DFT results

formula  symmetry  method  result  observed
La2Au3Zn6  P-62m, hexagonal  DFT-r2SCAN  colour CIELAB (L*) 83; colour CIELAB (a*) 3; colour CIELAB (b*) 4; colour CIELAB (C*) 4  -
AgSO3F  P21, monoclinic  DFT-r2SCAN  energy of formation -1.29 eV per atom  -
HfTiPdCu  P4mm, tetragonal  DFT-r2SCAN  field gradient Vzz (Hf) 7.97 ×10²¹ V/m²; field gradient's asymmetry (Hf) 0.00; quadrupole coupling size (Hf) 650 MHz; highest NQR line (Hf) 139 MHz; field gradient Vzz (Ti) 1.50 ×10²¹ V/m²; field gradient's asymmetry (Ti) 0.00  -
Cs3MgSn2Cl9  P-3m1, trigonal  DFT-HSE06  theoretical band gap 3.13 eV  -
Ti4GeN2S  P-6m2, hexagonal  DFT-r2SCAN  interband ε2 (0.5 eV) 50; interband ε2 (0.75 eV) 48; interband ε2 (1 eV) 34; interband ε2 (1.25 eV) 29; interband ε2 (1.5 eV) 23; interband ε2 (2 eV) 21  -
Y2Pt4InAl  P-3m1, trigonal  DFT-r2SCAN  states at Fermi level with spin-orbit coupling 0.52 per eV per atom  -
LaGa2Ge  P4/mmm, tetragonal  DFT-r2SCAN  mean Bader charge (La) 1.29 e; mean Bader charge (Ga) -0.29 e; mean Bader charge (Ge) -0.72 e  -
V2MoO8  Cmm2, orthorhombic  r2SCAN+rVV10  field gradient Vzz (V) -1.86 ×10²¹ V/m²; field gradient's asymmetry (V) 0.37; quadrupole coupling size (V) 2.34 MHz; highest NQR line (V) 0.493 MHz; field gradient Vzz (Mo) 12.9 ×10²¹ V/m²; field gradient's asymmetry (Mo) 0.18  -
CaRu2C2  Fddd, orthorhombic  DFT-r2SCAN  elastic constant (C11) 272 GPa; elastic constant (C12) 182 GPa; elastic constant (C13) 191 GPa; elastic constant (C22) 314 GPa; elastic constant (C23) 117 GPa; elastic constant (C33) 284 GPa  -
Sc5CuAu4  P4/mmm, tetragonal  DFT-r2SCAN  nearest neighbours (Sc–Cu) 2.84 Å; nearest neighbours (Sc–Au) 2.91 Å  -
RbAcSiO4  P21/m, monoclinic  DFT-r2SCAN  theoretical least direct gap with spin-orbit coupling 4.90 eV  -
Ca2Ni4Ge3Sb  P-4m2  DFT-r2SCAN  permittivity at 633 nm (ε1) -5.2; permittivity at 633 nm (ε2) 11  -
LiLuCu2As2  P-3m1, trigonal  DFT-r2SCAN  energy of formation -0.76 eV per atom  -
CuWO4  P-1, triclinic  DFT-r2SCAN  shear modulus 28.0 GPa; Young's modulus 74.7 GPa; Poisson ratio 0.33; density 6.07 g/cm³; hydrostatic bulk modulus 56.2 GPa; universal anisotropy index 5.7  CuWO4 (distorted wolframite, P-1): density 7.79 g/cm³ (single crystal, X-ray density, X-ray diffraction); CuWO4 (triclinic cuproscheelite, P-1): bulk modulus 139 GPa (high-pressure powder x-ray diffraction)
W6AlGe  Pm-3, cubic  DFT-r2SCAN  states at Fermi level with spin-orbit coupling 0.46 per eV per atom  -
ScCoGe  P-62m, hexagonal  DFT-r2SCAN  reflectance (450 nm) 50 %; reflectance (550 nm) 47 %; reflectance (633 nm) 49 %; reflectance (650 nm) 49 %  -